Simulation summary

[DFT-r2SCAN] Ni3Pt5 [P4/mmm], (001) surface, ending in Pt over Ni, Pt, Pt, Ni, Pt and Ni: work function = 5.50 eV
[r2SCAN+rVV10 with HSE06 band edges] HgBeTe2 [I-42d], Be vacancy, in the growth that favours it most (remark: further charges may be stable): midgap formation energy = 0.01 eV
[r2SCAN with HSE06 band edges] Y6MoO12 [R-3], H at an interstitial site (remark: further charges may be stable): unpaired electron number in the q = +1 state = 0.00, unpaired electron number in the q = 0 state = 1
[DFT-r2SCAN] monoclinic Y2O3 [C2/m], (010) surface, ending in Y2O3 over Y2O3, from the bulk band edges: electron affinity = 0.37 eV; vs experimental value: Y2O3 (Ia-3): electron affinity = 1.84 eV
[DFT-HSE06] PbS [Pnma], (011) surface, S-terminated, with Pb beneath, from the bulk band edges: electron affinity = 3.41 eV; vs experimental value: PbS (Fm-3m): electron affinity = 4.6 eV (300 K)
[DFT-r2SCAN] MgAlBO4 [Pnma], (110) surface, BO-terminated, with 2 O and O beneath: Δz of surface O (positive away from the slab center) = -0.01 Å, Δz of surface B (positive away from the slab center) = -0.40 Å
[r2SCAN with HSE06 band edges] 3C-SiC [F-43m], Al on C's site, in the growth that favours it most (remark: further charges may be stable): midgap formation energy = 6.89 eV
[DFT-HSE06] wolframite-type ScNbO4 [P2/c], Nb-on-Sc antisite: full width at half maximum of the emission band at 300 K for hole capture at charge +1 = 0.69 eV
[r2SCAN with HSE06 band edges] NaErO2 [C2/c], H at an interstitial site, under the most favorable growth conditions for the defect: midgap formation energy = 1.25 eV
[RPA+ on HSE06's orbitals] La2O3, La migration by the vacancy mechanism, hexagonal, charge -3 (remark: not checked against measurements): hopping barrier ΔEm for the second-shortest site-to-site jump (3.85 Å) = 1.69 eV
[r2SCAN+rVV10 with HSE06 band edges] C22H24N4O4Zn [P-1], substitutional S impurity at the O site, 2i Wyckoff site with reduced coordinates (0.16, 0.16, 0.03): unpaired electron number in the q = +1 state = 1, unpaired electron number in the q = 0 state = 0.00
[r2SCAN+rVV10] orthorhombic GeS2 [Fdd2]: average volume per atom = 25.3 Å3/atom; vs experimental value: volume = 24.82 Å³/atom (diffraction)
[r2SCAN with HSE06 band edges] Cu6SnWSe8 [F-43m], substitutional N impurity at the Se site, Wyckoff 16e, fractional coordinates (0.88, 0.88, 0.88), defect formation energy minimized over allowed chemical potentials: ΔEf(q = 0) with the Fermi energy at the VBM = 2.41 eV, ΔEf(q = -1) with the Fermi energy at the VBM = 2.55 eV
[r2SCAN+rVV10] chalcopyrite Ga2SbAs, (101) surface, terminated by a half layer of Sb, with Ga beneath: surface energy averaged over both terminations = 0.94 J/m2, directionally averaged mean tensile surface stress f = 1.3 N/m
[r2SCAN+rVV10 with HSE06 band edges] AgMg2AlSe4 [I-42m], N on Se's site (remark: further charges may be stable): unpaired electron number in the q = 0 state = 1, unpaired electron number in the q = -1 state = 0.00
[DFT-HSE06] β-MoSi2 [P6222], substitutional Ga impurity at the Si site: E(0/-) - E_VBM = 0.00 eV, E_CBM - E(0/-) = 0.54 eV